DFT results

| crystal | space group | case | functional | result | expt. |
|---|---|---|---|---|---|
| Li5BeZnGe2 | P3m1 | - | r2SCAN | B$_0$ 52 GPa | - |
| LaBi$_2$O$_4$Br | P4/mmm | - | HSE06 | theoretical E$_{gap}$ 2.08 eV | - |
| TlCuS | Pnma | - | r2SCAN+rVV10 | E$_{form}$ -0.35 eV/atom | TlCuS (P4/nmm): formation enthalpy -88.31 kJ/mol, or -0.3051 eV/atom (298 K, EMF of cells with a Cu+ solid electrolyte) |
| K$_3$Ni$_2$F$_8$ | Pmma | - | r2SCAN+U | ρ 3.36 g cm⁻³; signed distance to the hull of all other phases (positive above) 20 meV per atom | - |
| MgFeInS4 | Imma | double counting: fixed, kelvin: 600 | PBEsol+DMFT at 600 K with a fixed double counting | magnetic-ion share of the DMFT DOS at the gap edge where that share is smaller (0 if gapless or if a wide band sets the gap) 0.0 % | - |
| Cs$_2$SiSe$_4$ | C2/m | - | r2SCAN | total magnetic moment per atom 0.00 μB/atom | - |
| Ni3AuSb8 | R-3 | - | r2SCAN | average volume per atom 21.6 Å3/atom | - |
| Mg$_3$Nb$_2$O$_8$ | Cmce | - | HSE06 | E$_{form}$ -2.80 eV/atom | - |
| GdRu$_4$Si$_4$ | P4/nmm | - | PBE | maximum on-site magnetic moment 6.95 μB; μ_0M_s 0.00 T; absolute spin polarisation at the Fermi level 0.0 %; energy of the lowest non-ferromagnetic order relative to the ferromagnetic state -1 meV per magnetic atom | - |
| WNi$_3$P$_2$ | P2$_1$/m | - | r2SCAN | average volume per atom 11.7 Å3/atom | - |
| Ni4FeO5 | C2/m | - | r2SCAN linear response | spin-wave bandwidth (linear response) 174 meV; Weiss constant θ from linear-response J$_{ij}$ -333 K; magnon velocity from linear response 38.8 km s⁻¹; linear-response MFA antiferromagnetic transition temperature T_N 565 K | - |
| Au$_3$In | Pm$\bar{3}$m | - | r2SCAN | E$_{form}$ -0.12 eV/atom | - |
| Hf$_3$Ta$_2$Si$_3$B | P6$_3$/mcm | - | r2SCAN | theoretical E$_{gap}$ 0.00 eV | - |
| NaNi$_2$O$_4$ | P2$_1$/m | - | r2SCAN | E$_{form}$ -1.26 eV/atom | - |
| TlB$_3$O$_6$ | C2 | - | r2SCAN+rVV10 | shear modulus μ 23 GPa; E 60 GPa | - |
| rutile-type VF$_2$ | - | - | r2SCAN+U | current spin polarization along the optimal direction 0.0 %; maximum altermagnetic spin splitting 0.00 eV; average AM spin splitting 0.000 eV; energy of the lowest non-altermagnetic order relative to the lowest altermagnetic order -4.4 meV per magnetic atom | - |